Calculated properties

We ran r2SCAN+U on LiNi2O5P in I4_1md, no. 109 and found that its density is 4.27 g/cm³ and its energy above competing phases is 138 meV/atom.
When Co3In2IrTi2 in Pn-3m, no. 224 is calculated with DFT (PBEsol), the density is 10.21 g/cm³, the energy above competing phases is 47 meV/atom and the states at Fermi level is 0.41 per eV per atom.
We ran r2SCAN+rVV10 on ScVAsSe2 in R-3m and found that its density is 5.13 g/cm³, its energy above competing phases is 110 meV/atom, its cohesive energy is 4.76 eV/atom and its states at Fermi level is 0.14 per eV per atom.
We ran DFT (r2SCAN) on Cu3IrMn3Te in C2/m, no. 12 and found that its density is 9.74 g/cm³, its energy above competing phases is 361 meV/atom, its cohesive energy is 3.79 eV/atom and its states at Fermi level is 0.44 per eV per atom.
We ran DFT (r2SCAN) on O8Ru3 in Pmna, no. 53 and found that its shear modulus is 108 GPa and its Young's modulus is 272 GPa.
We ran DFT (r2SCAN) on perovskite magnesium metagermanate and found that its electronic permittivity by r2SCAN is 3.71.
When Au2Ti in Immm, no. 71 is calculated with DFT (r2SCAN), the volume is 16.9 Å³ per atom. Experiment gives Au2Ti (I4/mmm) a volume of 16.74 Å³/atom (diffraction).
When the X1-gadolinium oxyorthosilicate(10-2) surface is calculated with DFT (r2SCAN), the surface energy is 0.94 J/m².
When CoCuSe2 in Cm, no. 8 is calculated with DFT (r2SCAN), the net moment is 0.00 μB per atom.
We ran PET-MAD, harmonic, on a structure that the potential relaxed and DFT didn't on NbRu in Pm-3m and found that its lowest optical phonon at Γ (negative if imaginary) by a learned potential is 177 cm⁻¹, its highest phonon at Γ without the LO shift by a learned potential is 177 cm⁻¹, its lowest phonon among the waves that double the cell (negative if imaginary) by a learned potential is 86 cm⁻¹, its most imaginary phonon (negative, or 0 if there is none) by a learned potential is 0 cm⁻¹, its top of the phonon spectrum by a learned potential is 219 cm⁻¹ and its mean phonon frequency by a learned potential is 138 cm⁻¹.
When Ruddlesden-Popper Sr3Fe2O6 in I4/mmm is calculated with hybrid DFT (HSE06), the calculated band gap is 3.32 eV.
When CCuSr in P-1, no. 2 is calculated with DFT (r2SCAN), the density is 4.88 g/cm³, the energy above competing phases is 38 meV/atom, the cohesive energy is 4.52 eV/atom and the states at Fermi level is 0.18 per eV per atom.
We ran DFT (r2SCAN) on MnRu4 in R-3m, no. 166 and found that its shear modulus is 151 GPa and its Young's modulus is 380 GPa.
When In2GeSe2 in R3m is calculated with r2SCAN+rVV10, the density is 5.44 g/cm³ and the energy above competing phases is 3 meV/atom.
We ran r2SCAN+rVV10 on F2NbO4V in P3_1, no. 144 and found that its density is 4.08 g/cm³, its energy above competing phases is 14 meV/atom and its cohesive energy is 6.00 eV/atom.
We ran DFT (PBEsol) on the InSn2V9(10-12) surface in P-3c1, no. 165 and found that its work function is 4.14 eV.